DFT results

Crystal, Space group, System, Method, Remark, Result, measured
trigonal ordered SnS1.4Se0.6, "P3m1, No. 156", P3m1 order with 20% unlike pairs, PBE+D3(BJ), -, ΔE relative to the P3m1 ordered structure (30% unlike pairs) 0.269 meV atom⁻¹, -
monoclinic Fe3 Na4 O6, "C2/m, No. 12", -, PBE+U, -, heat of formation -1.6 eV/atom, -
rhombohedral Bi1 Sb3 Te6, "R3m, No. 160", -, HSE, -, computed band gap 0.2 eV, "Bi1 Sb3 Te6 (alloy, R-3m): band gap 0.17 eV (FTIR absorption edge)"
tetragonal Cd3 S2 Sn1 Te2, "P4/mmm, No. 123", -, r²SCAN, -, average volume per atom 25 Å³/atom, -
SiSn, R3m, -, GGA-PBEsol, -, heat of formation 0.2 eV/atom, -
tetragonal O5 Sn1 W1, "I4mm, No. 107", -, GGA-PBE, doubtful: it includes the strain energy of another functional's geometry, heat of formation -1.7 eV/atom, -
rhombohedral Al2 Ga1 O6 Sc1, "R3, No. 146", -, r²SCAN, -, heat of formation -3.1 eV/atom, -
cubic Cu2 Ni1, "Fm-3m, No. 225", -, revPBE, -, average volume per atom 14 Å³/atom, -
HfWO5, Pm, at 5 GPa, r²SCAN, -, average volume per atom 12 Å³/atom, -
monoclinic O8 Ti3 V1, "C2/m, No. 12", +0.75% biaxial strain in the (100) plane, MACE-MPA-0 (machine-learned potential), -, total energy per atom referenced to zero strain 1.085 meV atom⁻¹; average in-plane stress (tensile positive) 2.181 GPa, -
rock-salt RbI, Fm-3m, -, GW (G0W0 from PBE), -, computed E_g (direct) 6.080 eV, band gap 5.8 eV
tetragonal Al1 Ge1 Ni6, "P4/mmm, No. 123", +1.2% shear strain between [001] and [110], SevenNet-l3i5 (machine-learned potential), -, total energy per atom referenced to zero strain 0.516 meV atom⁻¹; shearing stress (τ) 1.220 GPa, -
GaInSb2, F-43m, -, PET-OMAD-S (machine-learned potential), -, Voigt–Reuss–Hill shear modulus 22.38 GPa; Hill Young's modulus E_H 57.30 GPa; highest zone-center phonon frequency of the computed cell 196.6 cm⁻¹; energy relative to the P-4m2 ordering 6.096 meV atom⁻¹; Hill-averaged Poisson ratio 0.280; empirically estimated Vickers hardness 3.379 GPa, -
trigonal S3 Se3 Sn2 Ti1, "P3m1, No. 156", -, r²SCAN+rVV10, -, effective mass of electrons 0.79 m_0, -
cubic germanium(IV) nitride (Ge3N4), "I-43d, No. 220", -, GGA-PBE, -, bulk elastic modulus 179 GPa, Ge3N4 (Fd-3m): bulk modulus 322 GPa (laser ultrasonics)
Mo1 S1 Te1, -, "nanosheet, +3% biaxial strain in its plane", HSE06@PBE, doubtful, electron affinity (EA) 3.3 eV, -